1. CaNi$_{2}$P$_{2}$O$_{8}$ (R-3): r2SCAN lattice parameter along the a axis 4.742 Å, c lattice constant 21.22 Å
2. Sn$_{2}$Ge$_{3}$ (C2), Si at the Sn position (Si$_{\mathrm{Sn}}$) (next to 2 Ge and 2 Sn), substitution level 1/12: r2SCAN lattice parameter along the a axis 13.41 Å, length of lattice vector b 6.002 Å, c lattice constant 9.461 Å, mean dopant–neighbour distance over the 4 closest atoms 2.546 Å, relative change in volume per atom -1.860 %
3. 15R-silicon carbide (R3m), W at the Si position (W$_{\mathrm{Si}}$) (site 4 of 5), substitution level 1/35: r2SCAN lattice parameter along the a axis 3.089 Å, c lattice constant 37.91 Å, mean dopant–neighbour distance over the 4 closest atoms 2.033 Å, relative change in volume per atom 1.090 %
4. Ta$_{2}$Nb$_{4}$CN$_{5}$ (Pmm2): r2SCAN lattice parameter along the a axis 2.872 Å, length of lattice vector b 2.968 Å, c lattice constant 15.39 Å
5. V$_{12}$SnGe$_{3}$ (Pmmm), Al at the Ge position (Al$_{\mathrm{Ge}}$) (site 2 of 2), substitution level 1/6: r2SCAN lattice parameter along the a axis 4.764 Å, length of lattice vector b 4.820 Å, c lattice constant 9.595 Å, mean dopant–neighbour distance over the 12 closest atoms 2.690 Å, relative change in volume per atom 0.406 %
6. cadmium metagermanate perovskite (Pnma): HSE06 lattice parameter along the a axis 5.272 Å, length of lattice vector b 7.440 Å, c lattice constant 5.214 Å, density 7.569 g/cc, mean nearest-neighbour distance 1.967 Å, minimum interatomic distance 1.899 Å; vs experiment: a = 5.261, b = 7.426, c = 5.211 Å (diffraction, on the paper's own axes); CdGeO3 (diopside type, C2/c): density = 5.7 g/cm³ (direct density measurement)
7. cubic perovskite BaMoO$_{3}$, Ce at the Ba position (Ce$_{\mathrm{Ba}}$), 25% Ce-doped: PBEsol lattice parameter along the a axis 3.998 Å, mean dopant–neighbour distance over the 12 closest atoms 2.768 Å, relative change in volume per atom -1.337 %
8. TaNb$_{2}$Co$_{9}$ (P4/mmm): PBEsol lattice parameter along the a axis 3.588 Å, c lattice constant 10.76 Å
9. NbPt$_{2}$ (Immm), In at the Nb position (In$_{\mathrm{Nb}}$), substitution level 1/9: r2SCAN lattice parameter along the a axis 2.829 Å, length of lattice vector b 3.950 Å, c lattice constant 8.558 Å, mean dopant–neighbour distance over the 12 closest atoms 2.853 Å, relative change in volume per atom 0.762 %
10. Hg$_{2}$ZnS$_{3}$ (C2): r²SCAN+D3(BJ) lattice parameter along the a axis 6.446 Å, length of lattice vector b 4.364 Å, c lattice constant 9.411 Å, β (conventional cell) 95.50 degrees
11. lithium niobite (LiNbO$_{2}$) (P6$_{3}$/mmc), Sb at the Nb position (Sb$_{\mathrm{Nb}}$), substitution level 1/8: r2SCAN lattice parameter along the a axis 2.931 Å, c lattice constant 10.50 Å, mean dopant–neighbour distance over the 6 closest atoms 2.312 Å, relative change in volume per atom 2.584 %
12. Sr$_{2}$Mg$_{4}$Sn$_{3}$Ge (C222), Sb at the Sn position (Sb$_{\mathrm{Sn}}$) (4-fold site), substitution level 1/9: PBEsol lattice parameter along the a axis 6.677 Å, length of lattice vector b 6.657 Å, c lattice constant 11.90 Å, mean dopant–neighbour distance over the 4 closest atoms 2.815 Å, relative change in volume per atom 0.253 %
13. MgAu8Al2 (P-1): r2SCAN lattice parameter along the a axis 4.068 Å, length of lattice vector b 6.619 Å, c lattice constant 7.594 Å
14. CaNi2O5 (Pmmn): r2SCAN lattice parameter along the a axis 3.633 Å, length of lattice vector b 10.40 Å, c lattice constant 5.412 Å
15. CsGaSe$_{2}$ (C2/c), As at the Se position (As$_{\mathrm{Se}}$), substitution level 1/16: HSE06 lattice parameter along the a axis 7.923 Å, length of lattice vector b 12.78 Å, c lattice constant 6.209 Å, mean dopant–neighbour distance over the 2 closest atoms 2.458 Å, relative change in volume per atom 0.253 %
16. L12 NbRu3 (Pm-3m), Ni substituting for Ru, 1 in 24: r2SCAN lattice parameter along the a axis 3.863 Å, mean dopant–neighbour distance over the 12 closest atoms 2.714 Å, relative change in volume per atom -0.640 %